Computed values

* BeZn3SeTe3 [Cm, #8], (010) facet, 10.3 Å film: HSE06 electron affinity 3.11 eV
* BaPdCuGa2 [P4/nmm, #129], (110) facet, 6.5 Å film: PET-OMat-S (machine-learned potential) surface energy 0.62 J/m²
* MgTe [Cmc21, #36]: GGA-PBEsol volume 33.4 Å³ per atom; vs experiment: MgTe (P63mc): volume 33.00 Å³/atom (diffraction)
* Ti4SiGeW2C8 [Cm]: GGA-PBEsol formation energy 0.10 eV per atom
* Ti5Co [P63/mmc], (10-10) surface, 9.4 Å film: HSE06 work function 3.75 eV
* Y4S3O4 [Amm2, #38], neutral Y vacancy defect (site 1 of 3), 33-atom cell: r²SCAN (remark: doubtful: the moment doesn't fit the electron count, so bands are partly filled on this k-mesh) net spin moment of the cell 1.525 μB, largest spin moment on one atom 0.500 μB
* fcc RuH, (110) facet, 5.6 Å film: r²SCAN distance between the film's outermost nuclei 4.394 Å, shortest distance between two atoms 1.927 Å
* HfTa2MoC4 [C2/m, #12]: GGA-PBEsol volume 11.0 Å³ per atom